DFT results

According to r²SCAN, an O atom (bonded to 4 In; 3.62 Å from the defect) at interstitial H (charge +1; as a hydroxyl; nearest metals In at 2.5 Å, In at 2.6 Å, In at 2.9 Å, In at 3.1 Å and In at 3.3 Å) in amorphous In2O3 (remark: not checked against measurements; a learned potential made the glass; the structure isn't a minimum in HSE06; without the cell's charged background, about 0.2 eV higher per unit of positive charge; with the core hole its sign may differ) has an O 1s binding energy shift without final-state effects, relative to the O average in the defect-free film of 0.25 eV and an O 1s BE shift (initial state only, same atom, defective minus pristine) of 0.22 eV.
According to transition-state theory on HSE06-D3(BJ)//r²SCAN+rVV10, the reaction O-H* + SiMe3(NHSiMe3) → O-SiMe2(NHSiMe3)* + CH4 (first ligand exchange) on (101)-oriented alpha-cristobalite SiO2 with a silanol number of 4.9 OH/nm2 (all single silanols) (1.63 nm² supercell) (remark: r2SCAN+rVV10 missed its lab check on barriers) has a base-10 logarithm of the forward reaction rate constant (s⁻¹) from the adsorbed complex at 100 °C of -12.7, a base-10 logarithm of the forward reaction rate constant (s⁻¹) from the adsorbed complex at 200 °C of -7.5, a base-10 logarithm of the forward reaction rate constant (s⁻¹) from the adsorbed complex at 300 °C of -4.1 and a base-10 logarithm of the forward reaction rate constant (s⁻¹) from the adsorbed complex at 400 °C of -1.7.
At the B2GP-PLYP-D3(BJ)//ωB97X-D3(BJ) level, the gas-phase dissociation CoCp(CO)2 → Co(CO)2 + Cp (remark: not checked against measurements; spin-contaminated) shows a BDE(0 K) of 3.83 eV.
According to ωB97M-V//r²SCAN+rVV10, the reaction NH3(g) → NH2* + H* (dissociative adsorption; NH2 goes to the Ga atom and H to the N atom) at two bonded surface atoms (bare Ga and bare N) on bare Al0.5Ga0.5N(10-10) surface (1.27 nm² surface cell) (remark: not checked against measurements; one random arrangement of the alloy; the adsorbed state is at another site) has a binding energy before reaction (negative if bound) of -1.92 eV.
At the rev-vdW-DF2 level, atomic N on the Al-terminated θ-CuAl2(001) surface (the most weakly bound atom of an adsorbed layer of 9.6 N atoms/nm² (7 per cell), with the others left on the surface, most stable site) (remark: the layer reconstructs the surface, and other reconstructions may be lower; metastable, as a structure with another adatom moved lies lower) shows a signed vertical distance of N above the clean slab's top atoms of 0.75 Å, a distance between N and the closest Al atom of 1.90 Å, a distance between N and the closest Cu atom of 2.09 Å, a distance between N and its nearest N neighbour in the adsorbed layer of 3.19 Å and a net charge on nitrogen (Bader partitioning) of -2.14 e.
According to LAK + a wind-force scattering model, the migration of a substitutional Pd impurity atom into a neighboring V_Nb in cubic Nb in Im-3m, cubic (jump vector (0.5, 0.5, 0.5) in fractional coordinates, jump length 2.86 Å) (remark: the same calculation in r2SCAN missed its lab check; its sign is often wrong in transition metals) has a K (= Z*w·ρ, j ∥ jump direction, negative along the electron flow) of 56 uOhm cm.
At the r²SCAN level, orthorhombic Li2La2Si3 in Cmcm, orthorhombic (a < c < b) shows a cell length a of 4.526 Å, a unit-cell parameter b of 18.846 Å and a lattice parameter c of 6.929 Å. Measurements on Li2La2Si3 (Cmcm) find a = 4.5, b = 18.803, c = 6.896 Å (X-ray diffraction, on the paper's own axes).
At the RPBE//PBE0-D3(BJ) level, the gas-phase reaction CHCCHCHCCH → CHCCHCHCC + H (remark: not checked against measurements) shows a reaction enthalpy at 298 K of 492.8 kJ mol⁻¹.
At the HSE06//r²SCAN+rVV10 level, the reaction O(g) → O(surface) on initially bare Ge(100), with buckled dimers (p(2×2)), after adsorbing 0.8 O per nm² (1.28 nm² cell) (remark: r2SCAN+rVV10 missed its lab check on metals; a rebuilt layer, which a real surface needn't reach) shows a cumulative average reaction energy up to this coverage, starting from zero of -4.98 eV.
According to a collision-limit estimate on PBE0-D3(BJ), the gas-phase reaction InH2(OSiMe3) → InH2 + OSiMe3 (remark: not checked against measurements) has an upper bound on log10(k∞/s⁻¹) at 200 °C of -24.1, an upper bound on log10(k∞/s⁻¹) at 300 °C of -16.7 and an upper bound on log10(k∞/s⁻¹) at 400 °C of -11.5.
At the harmonic transition-state theory on r²SCAN+rVV10//rev-vdW-DF2 level, the reaction CH3NC(CH3)NCH2* → CH3NC(CH3)NCH* + H* on Co/Si-terminated CoSi(100) (remark: the same calculation in rev-vdW-DF2 missed its lab check on barriers; the slab's lower magnetic state isn't used) shows a log10 kf(200 °C) in s⁻¹ of 5.5, a log10 kf(300 °C) in s⁻¹ of 6.9, a log10 kf(400 °C) in s⁻¹ of 7.9, a log10(k_rev/s⁻¹) at 300 °C, per site at unit coverages of 9.6 and a log10 γ at 300 °C, γ = reaction probability per gas-surface collision of 0.0.
At the ωB97M-V//ωB97X-D3(BJ) level, the gas-phase dissociative electron attachment e⁻ + YHEt2 → YEt2 + H⁻ (remark: not checked against measurements) shows a thermochemical reaction threshold ΔE(0 K) of 2.47 eV.
At the ωB97M-V//ωB97X-D3(BJ) level, gaseous IrI(CO) (name: carbonyliodoiridium) (remark: a ground state's spin is unsure) shows an I 5p contribution to the orbital from which the electron is removed in vertical ionisation of 80 %, an Ir 5d contribution to the orbital from which the electron is removed in vertical ionisation of 13 % and a root-mean-square radius of the orbital emptied on vertical ionisation of 2.0 Å.
At the HSE06 on r²SCAN geometries level, an O atom (neighbours In at 2.03 Å (which has 5 O), In at 2.09 Å (5 O), In at 2.19 Å (6 O); 2.68 Å from the defect) at an O vacancy (charge +2; the missing O was bonded to 3 In and 1 Ga; nearest metals Ga at 2.1 Å, In at 2.5 Å, In at 2.5 Å, In at 2.6 Å and Zn at 2.8 Å) in amorphous indium gallium zinc oxide with an atomic ratio of In:Ga:Zn = 4:1:1 (remark: such values missed their lab check; a learned potential made the glass) shows a ¹⁷O quadrupole coupling C_Q (eQV_zz/h) of 5.53 MHz and a quadrupolar asymmetry parameter ηQ of 0.62.
At the r²SCAN+rVV10//rev-vdW-DF2 level, MoCl5 adsorbed on Mo(110) with an Cl precoverage of 5.3 nm⁻² (surface cell area 1.12 nm²) (remark: the same calculation in rev-vdW-DF2 missed its lab check on clean surfaces; the layer rearranges into a higher form than its reference, and a lower one may exist; it may split as it lands; an adsorbed state may be short-lived) shows a change in E_ads with respect to the pristine surface (positive = less strongly bound) of 1.83 eV.
According to LAK on r²SCAN geometries, an O atom (bonded to 1 In and 3 Ga; 2.76 Å from the defect) at an O vacancy holding one H (charge +1; as H on metal; the missing O was bonded to 1 In and 2 Ga; nearest metals Ga at 1.7 Å, In at 2.0 Å, Ga at 2.8 Å, Ga at 2.9 Å and Ga at 3.3 Å) in amorphous In-Ga-Zn oxide (In:Ga:Zn = 2:3:1) (remark: such values missed their lab check; a learned potential made the glass) has a ¹⁷O quadrupole coupling C_Q (eQV_zz/h) of 3.34 MHz.
According to rev-vdW-DF2 on r²SCAN+rVV10 geometries, one CO molecule on free-standing monolayer h-BN with a four-atom hole (one N and its three neighbours) whose 6 rim atoms are replaced by O (remark: r2SCAN+rVV10 missed its lab check on the few such cases measured) has a physisorption binding energy Eb (negative for a bound state) of -0.156 eV.
At the RPBE on rescaled rev-vdW-DF2 geometries level, Ni substituting for one W atom at a depth of 2.2 Å in W(110) (remark: the same calculation in rev-vdW-DF2 missed its lab check on pure metals) shows a substitution energy relative to bulk W and ferromagnetic bulk Ni of 0.93 eV and an energy of the impurity at this site relative to the same kind of site 4.4 Å deep (negative means more stable here) of -0.11 eV.
At the TASK on r²SCAN geometries level, Bi-substituted Si3Ge (P-4m2, 12.5% of the Ge sublattice, dopant concentration 1.5×10²¹ cm⁻³) (chemically ordered alloy, periodic neutral impurities, r2SCAN lattice of the undoped host, spin-orbit coupling neglected) (remark: not checked against measurements) shows a ΔE_VBM (doped minus undoped, host cores aligned) of -0.049 eV, a Bloch character retained by the valence band edge of 98 %, a Bi contribution to the valence band maximum of 6.0 %, a host-core-aligned shift of the conduction band minimum (CBM) with doping of -0.461 eV, a conduction-band-edge spectral weight after doping of 83 % and a percentage contribution of bismuth to the conduction band minimum (CBM) of 12 %.
At the HSE06 level, extra O atom at an interstitial site in an Pt(111)/a-Al2O3/Pt(111) sandwich (interface #2, 1.5 Å from the electrode's outermost atomic layer, 9.9×10¹³/cm²) (remark: one site in one model; run without spin) shows a Bader electron transfer from the defect to the electrode of -1.05 and a Bader charge on O of -1.17 e.
At the harmonic transition-state theory on r²SCAN+rVV10//rev-vdW-DF2 level, surface decomposition of PH2* to PH* + H* on the Al termination of RuAl(100) (remark: the same calculation in rev-vdW-DF2 missed its lab check on barriers; the saddle has no imaginary mode on a rigid slab) shows a log10 kf(200 °C) in s⁻¹ of 8.4, a log10 kf(300 °C) in s⁻¹ of 9.1, a log10 kf(400 °C) in s⁻¹ of 9.7 and a log10(k_rev/s⁻¹) at 300 °C, per site at unit coverages of 9.2.
According to LAK on r²SCAN geometries, an In atom (with a share of the trapped electrons; neighbours O at 2.08, 2.09 and 2.17 Å; nearest metal Zn at 2.86 Å; 1.47 Å from the defect) at an O vacancy (charge 0; the missing O was bonded to 1 In, 1 Ga and 2 Zn; nearest metals In at 1.5 Å, Ga at 1.8 Å, Zn at 1.8 Å, Zn at 2.8 Å and Ga at 3.7 Å) in amorphous indium gallium zinc oxide with an atomic ratio of In:Ga:Zn = 2:1:1 (remark: such values missed their lab check, which had only other elements; a learned potential made the glass) has a ¹¹⁵In nuclear quadrupole coupling constant (C_Q) of 287 MHz and a quadrupolar asymmetry parameter ηQ of 0.53.
According to RPBE, the P-doped (11-23)[1-100] symmetric tilt GB in hcp Ru (1 solute atom per 0.83 nm²) (remark: only its sign in r2SCAN was checked against measurements) has a Rice-Wang change in cleavage work per impurity atom (negative when embrittling), impurity at its minimum-energy site on either cleaved surface of -1.51 eV.
According to HSE06 ΔSCF on r²SCAN geometries, S on Si's site next to Se on Si's site in diamond cubic Si in Fd-3m (charge 0, atom: S with 3 Si at 2.30 Å, part of the defect) (remark: such values missed their lab check, which had only other elements; one k-point can split like atoms by about 0.3 eV; less sure, as charge may have moved towards the hole) has a S 2p BE shift referenced to the sulfur-on-silicon defect with charge 0 of -0.55 eV.
According to r²SCAN-D4//ωB97X-D3(BJ), the reaction SiOCl(OH)(g) + e⁻ → SiOCl(g) + OH⁺(g) + 2e⁻ (remark: not checked against measurements) has a thermochemical reaction threshold ΔE(0 K) of 18.02 eV.
At the r²SCAN + Landauer transport level, the (312) twin boundary in WSi2 with the C11b structure (remark: this method missed its lab check on pure metals' clean boundaries; sensitive to the cell, as the crystal has few channels) shows a resistance-area product of 5.41 fΩ m², a mean electron reflectance of 43.0 % and a conductance per area from the Landauer formula of 0.07957 ×10¹⁵ S/m².
At the HSE06 level, wz-AlN:Sr,Zr with 25% Sr and 25% Zr as percentages of all cation sites (no applied stress, one SQS realization with cell contents Al24Sr12Zr12N48) shows a vL along c at constant D of 6.15 km s⁻¹.
According to CCSD(T)//ωB97X-D3(BJ), the electron-impact fragmentation of SiHFCl2 gas into the cation SiHCl2⁺ and the atomic anion F⁻ (remark: not checked against measurements) has a thermochemical reaction threshold ΔE(0 K) of 11.13 eV.
According to ωB97M-V without VV10//ωB97X-D3(BJ), gaseous SiClI2 (name: chlorodiiodosilyl radical) has a dipole moment of 0.48 D.
At the PBEsol level, Al randomly substituted for Pt in cubic PtAl in P213, cubic (concentration 12% on the platinum sublattice, 6.2 per 100 sites overall) shows a typical nearest-neighbor distance d(Pt–Pt) of 2.97 Å, a typical nearest-neighbor distance from Pt to Al of 2.53 Å and a typical nearest-neighbor distance d(Al–Al) of 2.76 Å.
According to r²SCAN-D4//ωB97X-D3(BJ), the gas-phase dissociative ionization e⁻ + AsH2(NH2) → AsH(NH2) + H⁺ + 2 e⁻ (remark: not checked against measurements) has a thermochemical reaction threshold ΔE(0 K) of 16.39 eV.
According to r²SCAN on HSE06 geometries, a H interstitial defect in alpha-quartz GeO2 (charge 0, spin 1/2, about C1 symmetry, nucleus: Ge with 3 O at 1.78 to 1.82 Å, with the most spin) (remark: this charge is never the stable one) has a net unpaired spin inside the atomic Voronoi polyhedron of 0.443 electrons.